{"compound": "CuMnCrO4", "space_group": "Imma", "method": "r2SCAN+rVV10", "net magnetic moment μ [μ_B/atom]": 0.0}
{"compound": "Mn1 O6 Y3", "space_group": "P2/c, no. 13", "method": "r2SCAN+U", "net magnetic moment μ [μ_B/atom]": 0.0}
{"compound": "Sr3N2", "space_group": "Ia-3", "method": "r2SCAN", "net magnetic moment μ [μ_B/atom]": 0.0}
{"compound": "Bi2 Mg4 Mn1 Te2", "space_group": "P3m1, no. 156", "method": "r2SCAN+rVV10", "volume per atom [Å^3/atom]": 29}
{"compound": "Al3CO2", "space_group": "R-3m", "method": "r2SCAN+rVV10", "heat of formation [eV per atom]": -1.7}
{"compound": "Al1 B3 C3", "space_group": "Pnma, no. 62", "method": "r2SCAN", "G [GPa]": 89, "Young's modulus E [GPa]": 230}
{"compound": "LaMn2N2", "space_group": "P-3m1", "method": "r2SCAN", "net magnetic moment μ [μ_B/atom]": 0.0}
{"compound": "Ag1 Au2 P5 Ti1", "space_group": "Pmmm, no. 47", "method": "r2SCAN+rVV10", "remark": "the magnetic order is undecided", "largest local moment [Bohr magnetons]": 0.23, "net magnetization [T]": 0.02, "absolute value of the spin polarization at E_F [%]": 21, "ferromagnetic stabilization energy relative to the lowest competing magnetic order [meV per magnetic atom]": 0.0}
{"compound": "Gd2 Ni2 O5", "space_group": "P-1, no. 2", "method": "r2SCAN+U", "remark": "the magnetic order is undecided", "net magnetization [T]": 0.30, "ferromagnetic stabilization energy relative to the lowest competing magnetic order [meV per magnetic atom]": -47}
{"compound": "Au2 O1 Se4 Zr1", "space_group": "Pm, no. 6", "method": "r2SCAN+rVV10", "mass per unit volume [g/cm^3]": 6.85, "formation energy with respect to competing phases [meV per atom]": 156, "cohesion energy [eV per atom]": 4.32}
{"compound": "Ga2 Ir1 O6", "space_group": "C2, no. 5", "method": "r2SCAN", "volume per atom [Å^3/atom]": 10}
{"compound": "Co1 Pd3 S4", "space_group": "P42/m, no. 84", "system": "(101) surface", "method": "PBEsol", "surface energy γ [J/m²]": 0.8}
{"compound": "zinc-blende beryllium oxide", "measured": "BeO (P63mc): Young's modulus 345 GPa; BeO (bromellite, P63mc): shear modulus 162 GPa (isotropic average)", "method": "r2SCAN+rVV10", "G [GPa]": 166, "Young's modulus E [GPa]": 401}
{"compound": "BaFe2O3(OH)2·9H2O", "space_group": "P-1, no. 2", "method": "r2SCAN+U+rVV10", "net magnetic moment μ [μ_B/atom]": 0.0}
{"compound": "Au3 Cu1 Se1 Te1", "space_group": "R3m, no. 160", "system": "(01-12) surface", "method": "r2SCAN+rVV10", "remark": "perhaps lowered by a distortion", "surface energy γ [J/m²]": 0.1}
{"compound": "Ag2 B1 F6", "space_group": "Pm, no. 6", "method": "r2SCANh", "net magnetic moment μ [μ_B/atom]": 0.0}
{"compound": "Co4 Pd1 S5", "space_group": "I-4, no. 82", "method": "PBEsol", "net magnetic moment μ [μ_B/atom]": 0.0}
{"compound": "CaZr5C3", "space_group": "C2/m", "method": "r2SCAN", "mass per unit volume [g/cm^3]": 5.37, "formation energy with respect to competing phases [meV per atom]": 75, "cohesion energy [eV per atom]": 6.59, "DOS at the Fermi level [per eV per atom]": 0.45}
{"compound": "Nb2V4O9", "space_group": "Cc", "system": "(102) surface", "method": "r2SCAN", "surface energy γ [J/m²]": 1.4}
{"compound": "Cu1 In3 O6", "space_group": "Ia-3, no. 206", "method": "r2SCAN", "volume per atom [Å^3/atom]": 12}
{"compound": "F2 K2 O5 Sr1 Tc2", "space_group": "P4/nmm, no. 129", "method": "r2SCAN", "volume per atom [Å^3/atom]": 14}
{"compound": "Cr2 Ga1 Na1 O4", "space_group": "I-42m, no. 121", "method": "r2SCAN+U", "calculated E_gap [eV]": 2.3}
{"compound": "Au2ScRuO6", "space_group": "P1", "method": "r2SCAN", "volume per atom [Å^3/atom]": 13}
{"compound": "Ti2MnCo", "space_group": "Fm-3m", "system": "(331) surface", "method": "r2SCAN", "workfunction [eV]": 3.9}
{"compound": "Bi2 Mn1 Sr1", "space_group": "I4/mmm, no. 139", "measured": "ordered moment 3.75 μB (for Mn, at 10 K, by neutron diffraction, on a single crystal)", "method": "r2SCAN", "largest local moment [Bohr magnetons]": 4.29, "net magnetization [T]": 0.00, "absolute value of the spin polarization at E_F [%]": 0.00, "ferromagnetic stabilization energy relative to the lowest competing magnetic order [meV per magnetic atom]": -262}
{"compound": "Dy1 N2 Zr3", "space_group": "P63/mmc, no. 194", "method": "r2SCAN", "DOS at the Fermi level [per eV per atom]": 0.284}
{"compound": "Al2 Li1 Mn1", "space_group": "Fm-3m, no. 225", "system": "(331) surface", "method": "r2SCAN", "workfunction [eV]": 3.8}
{"compound": "C1 Ge1 Mn3", "space_group": "Cmcm, no. 63", "method": "r2SCAN", "mass per unit volume [g/cm^3]": 7.01, "cohesion energy [eV per atom]": 4.39, "DOS at the Fermi level [per eV per atom]": 0.372}
{"compound": "Ba4 Bi4 Cu1 In1", "space_group": "P-1, no. 2", "system": "spin-unpolarized", "method": "r2SCAN", "heat of formation [eV per atom]": -0.9}
{"compound": "Ag1 Fe2 Na1 S4", "space_group": "Pc, no. 7", "method": "r2SCAN", "heat of formation [eV per atom]": -0.7}
{"compound": "B2 Ba1 C4", "space_group": "Ama2, no. 40", "method": "r2SCAN", "bulk modulus B [GPa]": 122}
{"compound": "Al2 S6 V3", "space_group": "P-31c, no. 163", "method": "HSE06", "calculated min. direct gap [eV]": 2.56}